At the r2SCAN level, B4As3P (I-42m) shows a density of 4.72 g/cm^3, a decomposition energy (negative if stable) of 29 meV per atom and a cohesive energy of 4.77 eV/atom.
According to HSE06, with the vacuum from r2SCAN+rVV10, the (110) facet of AlGeSbO6 (P4_2nm) has an IP_HSE06 of 9.21 eV and an electron affinity χ calculated with HSE06 of 5.22 eV.
At the r2SCAN+rVV10 level, the (001) facet of Zr2As (I4/mmm) shows an electron work function of 2.96 eV.
At the RPBE level, the (11-1) facet of Pd10NiBi5Te7 (Cm) shows an O adsorption energy (RPBE) of 1.67 eV, a *OH adsorption energy ΔE from RPBE of 0.63 eV and a DFT-RPBE adsorption energy of atomic oxygen minus that of OH of 1.04 eV.
According to HSE06, CdAg2GeTe2Se2 (C2) has a theoretical band gap of 0.79 eV.
According to r2SCAN+U, VSiO9P2 (P-1) has a mean atomic volume of 13.9 Å³ per atom. Experimentally, VSiO9P2 (P4/ncc) has a volume of 12.02 Å³/atom (diffraction).
According to r2SCAN+U+rVV10, the (110) surface of Lu2Cu2O5 (Pna21) has an ionization potential (IP) of 4.63 eV.
According to HSE06, Mg4CaSrN4 (C2/m) has a mean atomic volume of 13.7 Å³ per atom.
At the HSE06 level, WTl2O6 (P321) shows a theoretical band gap of 2.50 eV.
According to HSE06, EuGe39Se32S8 (P1) has a theoretical band gap of 1.83 eV.
At the r2SCAN level, CoNb5 (Cmmm) shows a density of 8.70 g/cm^3, a decomposition energy (negative if stable) of 91 meV per atom, a cohesive energy of 6.08 eV/atom and a DOS(EF) of 0.89 per eV per atom.
According to r2SCAN, NaSr3CrRu2ReO16 (P-4m2) has a mean atomic volume of 16.1 Å³ per atom.
According to HSE06, CoNi7OSe15 (P1) has a theoretical band gap of 0.82 eV.
At the r2SCAN level, ZrFeGe2 (Pbam) shows a mean atomic volume of 15.9 Å³ per atom.
According to r2SCAN, monoclinic barium iridate (C2/m) has a formation enthalpy of -1.81 eV/atom.
At the r2SCAN level, ZrYCN (P4/mmm) shows a bulk modulus B0 of 197 GPa.